Computed values

* chalcopyrite cadmium silicon arsenide [I-42d, tetragonal], at 4 GPa: HSE06 theoretical E<sub>gap</sub> 1.7 eV [expt.: CdSiAs2 (I-42d) at ambient pressure: band gap 1.6 eV]
* C<sub>14</sub>H<sub>14</sub>N<sub>4</sub>O<sub>6</sub> [P-1, triclinic], at 3 GPa: TM (remark: doubtful) conduction-band effective mass 2.94 m_0
* NbW2Mo4 [I4mm]: PBEsol heat of formation 0.0 eV per atom
* Mg3STe2 [Imm2]: HSE06 theoretical E<sub>g</sub> (direct) 2.954 eV
* CrRh2 [I4/mmm]: PBEsol theoretical E<sub>gap</sub> 0.0 eV
* BaMg2Si2O7 [C2/c]: PBEsol (remark: without LO-TO splitting) top zone-centre optical mode 1013 cm-1
* orthorhombic CuSrO<sub>2</sub>, uniaxially strained by -2% along [010]: PBEsol (remark: doubtful) volume per atom 13 A^3/atom
* Hf3TiO8 [P-4m2], on the lattice of Hf3ZrO8: PBEsol conduction-band effective mass 1.25 m_0
* ScCu3O6 [Cmmm], -0.5% uniaxial strain along [010]: v2-sregTM electronic DOS in a window of about ±0.2 eV centered on the Fermi energy 0.663 states/eV per atom
* BiAs<sub>2</sub>Te<sub>3</sub> [P-3m1, trigonal], [1-100], [0001] shear strain component = +1.2%: rev-vdW-DF2 strain energy 0.516 meV per atom, shear stress 0.474 GPa
* Zn<sub>2</sub>Mg<sub>2</sub>STe<sub>3</sub> [R3m, rhombohedral]: PET-OMAD-S (machine-learned potential) heat of formation -0.6 eV per atom
* ZnIrF<sub>6</sub> (zinc iridium fluoride) [R-3, rhombohedral]: PBEsol single-crystal elastic constant C13 32.62 GPa, single-crystal elastic constant C33 82.59 GPa, single-crystal elastic constant C44 36.51 GPa, maximum local spin moment 0.547 μB, ν<sub>VRH</sub> 0.222, polycrystalline P-wave velocity 3.236 km/s